Calculated properties

Crystal	Symmetry	Case	experimental value	Functional	Atomic volume [A^3/atom]
monoclinic In3AgLa2	No. 8	-	-	DFT (r2SCAN)	27.4
rhombohedral ordered Cd0.2Zn0.8S0.6Se0.4	No. 160	-	-	DFT (r2SCAN)	22.0
MgZn4SeTe4	Imm2	-	-	DFT (LDA)	27.2
monoclinic Sc2LuS4	No. 12	-	-	hybrid DFT (HSE06)	20.9
15R-SiC	R3m	-1.6% uniaxial strain along [11-20]	unstrained SiC (P3m1): volume = 10.34 Å³/atom (diffraction)	hybrid DFT (HSE06)	10.2
rhombohedral ordered ZnSi0.5Ge0.5Se3	No. 146	uniaxially strained by +1.5% along [0001]	-	rVV10	23.4
tetragonal SnZrO4	No. 119	-	-	SevenNet-l3i5 (machine-learned potential)	14.6
monoclinic Ga3ZrHf5N3	No. 8	-	-	GAM	15.8
rhombohedral NbTiHfSe6	No. 146	-	-	r2SCAN+D3(BJ)	22.9
B4AlSb3As2	Imm2	+0.75% uniaxial strain along [001]	-	DFT (r2SCAN)	18.2
orthorhombic AlV2	No. 69	-	-	r2SCAN+SOC	13.8
NbAs2	C2/m	+1.5% biaxial strain in the (100) plane	unstrained NbAs2 (C2/m): volume = 18.01 Å³/atom (295 K, diffraction)	DFT (r2SCAN)	18.6
orthorhombic Nb2Sr2O7	No. 36	-	volume = 13.58 Å³/atom (diffraction)	SevenNet-0 (machine-learned potential)	14.5
Be2TeS	P2/m	-	-	MACE-MPA-0+D3(BJ) (machine-learned potential)	19.0
orthorhombic ZrSi2C3	No. 44	-	-	DFT-PBEsol	12.0
Si-III	-	-	volume = 18.26 Å³/atom (diffraction)	DFT (r2SCAN)	18.3